DFT results

Q: What does HSE06 hybrid DFT give for InGa$_{2}$Al$_{3}$N$_{6}$ (P3m1)?
A: The computed minimum direct band gap is 2.589 eV.

Q: What does DFT (PBEsol) give for Mg2Hg2S3Te (Pmmm)?
A: The near-Fermi-level density of states (DOS, window half-width ≈ 0.2 eV) is 0.196 states/eV per atom.

Q: What does DFT (PBEsol) give for BaCaNi$_{2}$Si$_{2}$ (P4mm)?
A: The V/N is 21.9 Å^3/atom.

Q: What does HSE06 hybrid DFT give for Zr2Hf2S7Se (Cm) (at 4 GPa)?
A: The distance from Hf to its farthest first-shell neighbor is 2.647 Å and the relative volume change is -7.376 %.

Q: What does r2SCAN meta-GGA give for NbMoSi (Pnma) (under an applied pressure of 10 GPa)?
A: The distance from Mo to its farthest first-shell neighbor is 2.985 Å and the relative volume change is -4.005 %.

Task: estimate the SevenNet-0 (machine-learned potential) result for VMnFeGa (P42/mmc).
Answer: ΔE relative to the F$\bar{4}$3m configuration -4.612 meV atom⁻¹

Task: estimate the DFT (PBEsol) result for MnNi$_{7}$ (Fm$\bar{3}$m) (under an applied pressure of 16 GPa).
Answer: near-Fermi-level density of states (DOS, window half-width ≈ 0.2 eV) 1.277 states/eV per atom, spin polarization near the Fermi level -44.32 % and largest atomic spin magnetic moment 2.971 Bohr magnetons

Q: What does HSE06 hybrid DFT give for Mg$_{2}$Al$_{3}$GaO$_{8}$ (R$\bar{3}$m) (remark: doubtful: it includes the strain energy of another functional's geometry)?
A: The formation energy from the elements is -2.92 eV per atom.

Task: estimate the N12 result for Au$_{3}$InSb$_{2}$ (Cmcm) (ε_[100] = -1%, uniaxial).
Answer: near-Fermi-level density of states (DOS, window half-width ≈ 0.4 eV) 0.375 states/eV per atom

Q: What does DFT (PBEsol) give for Al$_{2}$Ga$_{2}$SnO$_{8}$ (C2/m)?
A: The computed bandgap is 2.86 eV.

In experiments on SnTe (Fm-3m), the formation enthalpy is -60.67 kJ/mol (298 K, mass spectrometry of the vapour).
Task: estimate the PBEsol+SOC result for SnTe (F-43m) (remark: doubtful: it includes the strain energy of another functional's geometry).
Answer: formation energy from the elements 0.07 eV per atom

Q: What does r2SCAN meta-GGA give for CdZn$_{5}$SSe$_{5}$ (P3m1) (uniaxial strain ∥ [11$\bar{2}$0]: -2.4%, transverse dimensions constant)?
A: The hole eff. mass (directional harmonic avg.) is 0.370 mₑ, the energy relative to the unstrained structure is 4.589 meV atom⁻¹ and the uniaxial stress (tension positive) is -2.511 GPa.